First-principles data

When LuBr2I (Cmcm, #63) is calculated with DFT-PBEsol, the ρ_calc is 6.268 g/cm³, the nearest-neighbor distance averaged over all atoms is 2.881 Å, the cell length a is 3.871 Å, the cell length b is 14.00 Å, the unit-cell edge length c is 9.030 Å and the average Lu-site bond length (9 nearest neighbors) is 3.049 Å. When ScSb2S4Br (C2/m, #12) is calculated with DFT-HSE06, the ρ_calc is 4.086 g/cm³, the nearest-neighbor distance averaged over all atoms is 2.642 Å, the cell length a is 12.83 Å, the cell length b is 3.730 Å, the unit-cell edge length c is 9.773 Å and the conventional unit cell angle β is 120.3 degrees. When Ba3P2O8 (R-3m, #166) is calculated with DFT-r2SCAN, the ρ_calc is 5.218 g/cm³, the nearest-neighbor distance averaged over all atoms is 1.808 Å, the cell length a is 5.613 Å, the unit-cell edge length c is 21.06 Å and the average P-site bond length (4 nearest neighbors) is 1.548 Å. Measurements on Ba3P2O8 (R-3m) find a density of 5.25 g/cm³ and a = 5.604 Å (single crystal, single-crystal diffraction). When B1 barium telluride (biaxially strained by -0.75% in the (001) plane) is calculated with DFT-r2SCAN, the ρ_calc is 5.062 g/cm³, the nearest-neighbor distance averaged over all atoms is 3.504 Å, the shortest Ba–neighbor distance in the first coordination shell is 3.504 Å, the maximum distance from Ba to its first-shell neighbors is 3.538 Å and the strain perpendicular to the (001) plane is 0.201 %. Measurements on unstrained BaTe (Fm-3m) find a density of 5.13 g/cm³ (298 K). We ran DFT-r2SCAN on Ca3PN3 (P4/mmm) and found that its ρ_calc is 3.002 g/cm³, its nearest-neighbor distance averaged over all atoms is 2.041 Å, its cell length a is 3.549 Å, its unit-cell edge length c is 8.486 Å and its average P-site bond length (2 nearest neighbors) is 1.615 Å. When Cu2Al2TeSeS2 (P1) is calculated with DFT-HSE06, the ρ_calc is 4.361 g/cm³, the nearest-neighbor distance averaged over all atoms is 2.346 Å, the cell length a is 5.589 Å, the cell length b is 5.611 Å, the unit-cell edge length c is 6.705 Å and the average bond length from S to its 4 closest atoms is 2.312 Å. We ran DFT-r2SCAN on CsNa2Au3 (P4/mmm, #123) and found that its ρ_calc is 8.101 g/cm³, its nearest-neighbor distance averaged over all atoms is 3.076 Å, its cell length a is 3.780 Å, its unit-cell edge length c is 11.04 Å and its average Na-site bond length (8 nearest neighbors) is 3.049 Å. We ran DFT-r2SCAN on Ti4IrAg (P4/mmm, #123) and found that its ρ_calc is 8.350 g/cm³, its nearest-neighbor distance averaged over all atoms is 2.751 Å, its cell length a is 3.015 Å, its unit-cell edge length c is 10.75 Å and its average Ag-site bond length (8 nearest neighbors) is 2.897 Å. When LiAgIn2Se4 (I-4, #82) is calculated with DFT-HSE06, the ρ_calc is 5.016 g/cm³, the nearest-neighbor distance averaged over all atoms is 2.589 Å, the cell length a is 6.091 Å, the unit-cell edge length c is 11.78 Å and the average bond length from Se to its 4 closest atoms is 2.610 Å. We ran r2SCAN+D3(BJ) on tetraarsenic pentasulfide (As4S5) (P2_1, #4) and found that its ρ_calc is 3.279 g/cm³, its nearest-neighbor distance averaged over all atoms is 2.246 Å, its cell length a is 6.469 Å, its cell length b is 11.13 Å, its unit-cell edge length c is 6.897 Å and its conventional unit cell angle β is 110.3 degrees. As measured, As4S5 (uzonite, P21/m) has a density of 3.385 g/cm³. When WNi4Cu (F-43m, #216) is calculated with DFT-r2SCAN, the ρ_calc is 11.66 g/cm³, the nearest-neighbor distance averaged over all atoms is 2.429 Å, the cell length a is 6.500 Å and the average W-site bond length (16 nearest neighbors) is 2.725 Å. When HfAgSn (P6_3mc, #186) is calculated with DFT-r2SCAN, the ρ_calc is 11.07 g/cm³, the nearest-neighbor distance averaged over all atoms is 2.847 Å, the cell length a is 4.713 Å, the unit-cell edge length c is 6.315 Å and the average Hf-site bond length (14 nearest neighbors) is 3.148 Å. We ran DFT-r2SCAN on Ni7Zn (Fm-3m, #225) and found that its ρ_calc is 9.204 g/cm³, its nearest-neighbor distance averaged over all atoms is 2.477 Å, its cell length a is 7.005 Å and its average Zn-site bond length (12 nearest neighbors) is 2.477 Å. We ran DFT-r2SCAN on vanadium aluminum carbide (V2AlC) (R-3m, #166) and found that its ρ_calc is 4.842 g/cm³, its nearest-neighbor distance averaged over all atoms is 2.198 Å, its cell length a is 2.894 Å, its unit-cell edge length c is 19.98 Å and its average V-site bond length (3 nearest neighbors) is 2.002 Å. Experiment gives V2AlC (P63/mmc) a density of 4.81 g/cm³ (polycrystal). When LiBaIrH6 (F-43m, #216) is calculated with DFT-r2SCAN, the ρ_calc is 5.008 g/cm³, the nearest-neighbor distance averaged over all atoms is 1.907 Å, the cell length a is 7.687 Å and the average Li-site bond length (12 nearest neighbors) is 2.729 Å. We ran DFT-r2SCAN on YTlSnI6 (P312, #149) and found that its ρ_calc is 4.701 g/cm³, its nearest-neighbor distance averaged over all atoms is 3.109 Å, its cell length a is 7.982 Å, its unit-cell edge length c is 7.512 Å and its average Sn-site bond length (6 nearest neighbors) is 3.175 Å. We ran DFT-r2SCAN on Cu2ZnGeTeS3 (Cm) and found that its ρ_calc is 4.959 g/cm³, its nearest-neighbor distance averaged over all atoms is 2.326 Å, its cell length a is 7.785 Å, its cell length b is 7.658 Å, its unit-cell edge length c is 6.695 Å and its conventional unit cell angle β is 124.9 degrees. When Hg3ZnSeS2Te (Cm, #8) is calculated with DFT-r2SCAN, the ρ_calc is 7.129 g/cm³, the nearest-neighbor distance averaged over all atoms is 2.484 Å, the cell length a is 8.595 Å, the cell length b is 8.462 Å, the unit-cell edge length c is 6.008 Å and the conventional unit cell angle β is 90.94 degrees. We ran DFT-r2SCAN on Be4GeSn (R-3m, #166) and found that its ρ_calc is 4.334 g/cm³, its nearest-neighbor distance averaged over all atoms is 2.356 Å, its cell length a is 3.933 Å, its unit-cell edge length c is 19.52 Å and its average distance from the Be site to its first coordination shell is 2.555 Å. We ran DFT-r2SCAN on MoIr4Al5 (P4/mmm, #123) and found that its ρ_calc is 12.10 g/cm³, its nearest-neighbor distance averaged over all atoms is 2.598 Å, its cell length a is 2.972 Å, its unit-cell edge length c is 15.54 Å and its average Mo-site bond length (12 nearest neighbors) is 2.804 Å. We ran DFT-r2SCAN on AuCu5In2 (I4/mmm, #139) and found that its ρ_calc is 10.54 g/cm³, its nearest-neighbor distance averaged over all atoms is 2.714 Å, its cell length a is 5.652 Å, its unit-cell edge length c is 7.344 Å and its average In-site bond length (12 nearest neighbors) is 2.751 Å. When V4WOs (Cmmm, #65) is calculated with DFT-r2SCAN, the ρ_calc is 11.72 g/cm³, the nearest-neighbor distance averaged over all atoms is 2.603 Å, the cell length a is 4.254 Å, the cell length b is 9.036 Å, the unit-cell edge length c is 4.258 Å and the average Os-site bond length (8 nearest neighbors) is 2.610 Å. We ran DFT-PBEsol on Co5Pt (Cmmm, #65) and found that its ρ_calc is 12.00 g/cm³, its nearest-neighbor distance averaged over all atoms is 2.462 Å, its cell length a is 3.575 Å, its cell length b is 10.60 Å, its unit-cell edge length c is 3.577 Å and its average distance from the Co site to its first coordination shell is 2.610 Å. When Ba4Ag3AuAs2P2 (Imm2, #44) is calculated with DFT-r2SCAN, the ρ_calc is 6.584 g/cm³, the nearest-neighbor distance averaged over all atoms is 2.896 Å, the cell length a is 4.554 Å, the cell length b is 18.01 Å, the unit-cell edge length c is 7.883 Å and the average bond length from Ag to its 3 closest atoms is 2.629 Å.